Simulation summary

Crystal & Symmetry & System & Functional & Remark & Result & lab value \\
\hline
hexagonal gallium phosphide & - & Ge replacing P, 1 in 18 & DFT (PBE) & doubtful & cell spin magnetic moment 0.215 μB; maximum site-projected spin moment 0.031 μB & - \\
Pt2SSeTe2(11-20) slab & P3m1, trigonal & 7.8 Å film & DFT (PBEsol) & - & work function Φ 5.1 eV & - \\
α-rubidium tetrafluoroaluminate(1 0 0) slab & P4/mbm, tetragonal & 7.8 Å film & DFT (PBE) & - & ⟨dNN⟩ 1.975 Å; z_max − z_min of the slab's atomic positions 7.356 Å; shortest interatomic distance 1.751 Å & - \\
MgCdIn4S8 & F-43m, cubic & - & DFT (PBE) & - & hole eff. mass (directional harmonic avg.) 1.167 m₀ & - \\
PtNi2(1 0 0) slab & Immm, orthorhombic & 4.0 Å film & DFT (PBE) & doubtful & density of states within about 0.2 eV of the Fermi energy 1.754 states/eV per atom & - \\
YTh3P8 & Pm, monoclinic & - & PET-OMat-S (machine-learned potential) & - & Hill shear modulus 56.20 GPa; modulus of elasticity (Hill average) 140.5 GPa; highest Γ-point phonon frequency of the simulation cell 338.0 1/cm; Poisson's ratio νH in the Hill approximation 0.250; vL (polycrystal) 4.995 km s⁻¹; polycrystalline transverse sound velocity 2.882 km s⁻¹ & - \\
C & Fd-3m & - & AM05 & - & atomic volume 6 Å^3/atom & volume 5.67 Å³/atom (293 K, diffraction) \\
CoCuAl2(1 1 0) slab & P4/mmm, tetragonal & 12.2 Å film & DFT (r2SCAN) & - & magnetic moment per atom 0.2 Bohr magnetons per atom & - \\
Y2Bi3SbO8Br2 & I4mm, tetragonal & - & DFT (PBEsol) & - & hole eff. mass (directional harmonic avg.) 0.998 m₀; highest Γ-point phonon frequency of the simulation cell 561.0 1/cm; energy relative to the composition-weighted average of YBi2O4Br and YSb2O4Br in their P4/mmm forms -6.984 meV per atom & - \\
rocksalt vanadium carbide & - & Nb replacing vanadium, 1 in 16 & LAK & - & density of states within about 0.4 eV of the Fermi energy 0.515 states/eV per atom & - \\
Hg2STe(11-20) slab & R3m, rhombohedral & 6.6 Å film & DFT-LDA & - & IP 5.3 eV & - \\
InGaSeS & P3m1, trigonal & - & DFT-LDA & - & energy relative to the composition-weighted average of In2SeS and Ga2SeS in their P-6m2 forms 29.16 meV per atom & - \\
WGeSi & I4mm, tetragonal & Sn replacing Ge, 1 in 9 & vdW-DF-cx & doubtful: it includes the strain energy of another functional's geometry & energy of substitution 1.1 eV & - \\
thallium iodide (TlI) & - & atomically thin sheet & DFT-LDA & - & IP 5.3 eV & - \\
rutile TiO2 & P42/mnm & (101) surface, 9.9 Å film & DFT (PBEsol) & - & IP 6.8 eV & TiO2 (P42/mnm): ionisation energy 8.2 eV ((110) face) \\
Ni2GeSi(0 1 0) slab & P2_1/m, monoclinic & 8.4 Å film & SevenNet-l3i5 (machine-learned potential) & - & surface energy per unit area 1.4 J m⁻² & - \\
VOCl & Pmmn & sheet, 1 layer & r2SCAN+rVV10 & - & electron affinity χ 5.4 eV & - \\
MgCdS2 & P3m1 & - & DFT (PBEsol) & - & atomic volume 24 Å^3/atom & - \\
hexagonal zinc telluride(11-20) slab & P6_3mc, hexagonal & 6.4 Å film & PET-OMAD-S (machine-learned potential) & - & surface energy per unit area 0.3 J m⁻² & ZnTe (F-43m): surface energy 0.56 J/m² ((110) face, fracture energy, fracture experiments) \\
Zr3TiN4 & Pm-3m & - & DFT (PBE) & - & lattice parameter a 4.526 Å & - \\
InGa2AlSb4 & R3m, rhombohedral & neutral vacant Ga site (site 2 of 2), 32-atom cell & AM05 & - & calculated E_LUMO − E_HOMO 0.000 eV & - \\
delta1-molybdenum mononitride(11-20) slab & - & 8.6 Å film & DFT (PBE) & - & ⟨dNN⟩ 2.125 Å; z_max − z_min of the slab's atomic positions 7.066 Å; shortest interatomic distance 2.084 Å & - \\
orthorhombic antimony selenide & Pnma, orthorhombic & neutral vacant Se site (2-fold site), 40-atom cell, Sb-rich & PBE+D3(BJ) & - & energy of formation 1.2 eV & - \\
HfSnS4 & Imma & (110) surface, 10.3 Å film & HSE06@PBE & - & calculated E_gap 2.0 eV & - \\
Mg3Zn2O5 & C2/m, monoclinic & - & rigid-ion Morse (force field) & - & Hill shear modulus 105.5 GPa; modulus of elasticity (Hill average) 263.8 GPa; Poisson's ratio νH in the Hill approximation 0.251; vL (polycrystal) 7.926 km s⁻¹; polycrystalline transverse sound velocity 4.571 km s⁻¹; Debye temperature ΘD from the average sound velocity 717.7 K & - \\
SnSiO4 & C222_1, orthorhombic & - & DFT-LDA & - & calculated E_gap 3.1 eV & - \\
InAlPAs & P3m1 & - & DFT-LDA & - & calculated E_gap 0.4 eV & - \\
dicesium trisulfide (Cs2S3) & Cmc2_1, orthorhombic & (1 0 0) face, 7.6 Å film & PBE0@PBE & - & electron affinity χ 1.7 eV & - \\
HfTi2NbN4 & P-1 & neutral Ti-on-Nb antisite, 32-atom cell, from the pure elements & DFT (PBEsol) & - & energy of formation -1.3 eV & - \\
InTe & Fm-3m & neutral Te vacancy, 32-atom cell & DFT (PBEsol) & - & mean outward relaxation of the nearest neighbours around the defect -0.269 Å; maximum host-atom displacement 1.373 Å & - \\
KSbSe2 & P2/c & - & DFT (r2SCAN) & doubtful: it includes the strain energy of another functional's geometry & formation energy -0.8 eV/atom & - \\
Sn2GePb(11-20) slab & P3m1, trigonal & 9.0 Å film & DFT (PBEsol) & - & work function Φ 4.0 eV & - \\